Calculated properties

When TiSSe (P63mc, #186) is calculated with PBE+D3(BJ), the volumetric mass density is 4.473 g/cm3 and the mean nearest-neighbor separation is 2.467 angstrom.

When HfSiO4 (hafnium(IV) silicate) (I41md, #109) is calculated with DFT (PBEsol), the volumetric mass density is 7.395 g/cm3, the mean nearest-neighbor separation is 1.808 angstrom, the a-axis lattice constant is 6.381 angstrom, the c is 5.968 angstrom and the average distance from the Si site to its 6 nearest neighbors is 1.843 angstrom. In experiments on HfSiO4 (hafnon, zircon type, I41/amd), the density is 6.976 g/cm³ (from X-ray cell).

When Pt2TiSi (Pmc21, #26) is calculated with DFT (PBE), the volumetric mass density is 12.46 g/cm3, the mean nearest-neighbor separation is 2.495 angstrom, the a-axis lattice constant is 4.525 angstrom, the lattice parameter b is 4.929 angstrom, the c is 5.569 angstrom and the average distance from the Ti site to its 8 nearest neighbors is 2.786 angstrom.

We ran DFT (PBE) on Ba2ZrPbO6 (P4/mmm) (P4/mmm order with 67% unlike pairs) and found that its volumetric mass density is 7.052 g/cm3 and its mean nearest-neighbor separation is 2.296 angstrom.

We ran DFT (PBE) on LaYCr2O6 (P4/mmm, #123) (remark: not the ground state) and found that its volumetric mass density is 6.180 g/cm3, its mean nearest-neighbor separation is 2.079 angstrom, its a-axis lattice constant is 3.860 angstrom, its c is 7.715 angstrom and its average distance from the Cr site to its 6 nearest neighbors is 1.930 angstrom.

We ran DFT (PBEsol) on CuAu-ordered Ga0.5Al0.5N (P-4m2, #115) and found that its volumetric mass density is 4.739 g/cm3, its mean nearest-neighbor separation is 1.909 angstrom, its a-axis lattice constant is 3.143 angstrom, its c is 4.425 angstrom and its d_min(Ga–any atom) is 1.949 angstrom.

We ran DFT (PBE) on SrPbZr2O6 (Pmm2) and found that its volumetric mass density is 6.420 g/cm3, its mean nearest-neighbor separation is 2.162 angstrom, its a-axis lattice constant is 4.158 angstrom, its lattice parameter b is 8.349 angstrom, its c is 4.272 angstrom and its average distance from the Zr site to its 5 nearest neighbors is 2.081 angstrom.

When ordered In0.75Ga0.25Te (P3m1, #156) is calculated with PBE+D3(BJ), the volumetric mass density is 5.651 g/cm3, the mean nearest-neighbor separation is 2.761 angstrom, the a-axis lattice constant is 4.249 angstrom, the c is 17.38 angstrom and the average distance from the Te site to its 3 nearest neighbors is 2.818 angstrom.

When LaBiSc2O6 (P-3m1, #164) is calculated with DFT (PBE), the volumetric mass density is 5.853 g/cm3, the mean nearest-neighbor separation is 2.146 angstrom, the a-axis lattice constant is 3.712 angstrom, the c is 12.69 angstrom and the average distance from the Sc site to its 2 nearest neighbors is 2.065 angstrom.

When TiP (titanium(III) phosphide) (P63/mmc, #194) is calculated with DFT (PBEsol), the volumetric mass density is 4.280 g/cm3, the mean nearest-neighbor separation is 2.487 angstrom, the a-axis lattice constant is 3.375 angstrom, the c is 12.41 angstrom and the average distance from the P site to its 6 nearest neighbors is 2.490 angstrom. Measurements on TiP (P63/mmc) find a density of 4.08 g/cm³ (hexagonal, 298 K) and a = 3.487, c = 11.65 Å (TiP type).

We ran DFT (PBE) on LiRuGa2 (Fm-3m) and found that its volumetric mass density is 7.358 g/cm3, its mean nearest-neighbor separation is 2.627 angstrom, its a-axis lattice constant is 6.068 angstrom and its average distance from the Ga site to its 8 nearest neighbors is 2.627 angstrom. In the lab, it shows a = 6.077 Å (diffraction).

When W3Ni (Pm-3m) is calculated with DFT (PBE), the volumetric mass density is 17.02 g/cm3, the mean nearest-neighbor separation is 2.761 angstrom, the a-axis lattice constant is 3.905 angstrom and the average distance from the W site to its 12 nearest neighbors is 2.761 angstrom.

We ran PBE+D3(BJ) on K4PbCS (R3m) and found that its volumetric mass density is 2.769 g/cm3, its mean nearest-neighbor separation is 2.808 angstrom, its a-axis lattice constant is 5.180 angstrom, its c is 31.56 angstrom and its average distance from the S site to its 7 nearest neighbors is 3.186 angstrom.

We ran DFT (r2SCAN) on ordered Mg0.5Cd0.25Zn0.25Se (P4/mmm, #123) and found that its volumetric mass density is 5.399 g/cm3, its mean nearest-neighbor separation is 2.751 angstrom, its a-axis lattice constant is 5.502 angstrom, its c is 5.510 angstrom and its average distance from the Se site to its 6 nearest neighbors is 2.752 angstrom.

We ran DFT (PBEsol) on HfSi2CGe2 (Imm2, #44) and found that its volumetric mass density is 5.927 g/cm3, its mean nearest-neighbor separation is 2.177 angstrom, its a-axis lattice constant is 3.136 angstrom, its lattice parameter b is 3.884 angstrom, its c is 18.03 angstrom and its average distance from the Hf site to its 2 nearest neighbors is 2.158 angstrom.

When FeCo4Ni3 (P-4m2) is calculated with DFT (PBEsol), the volumetric mass density is 9.266 g/cm3, the mean nearest-neighbor separation is 2.434 angstrom, the a-axis lattice constant is 3.498 angstrom, the c is 6.850 angstrom and the average distance from the Fe site to its 12 nearest neighbors is 2.467 angstrom.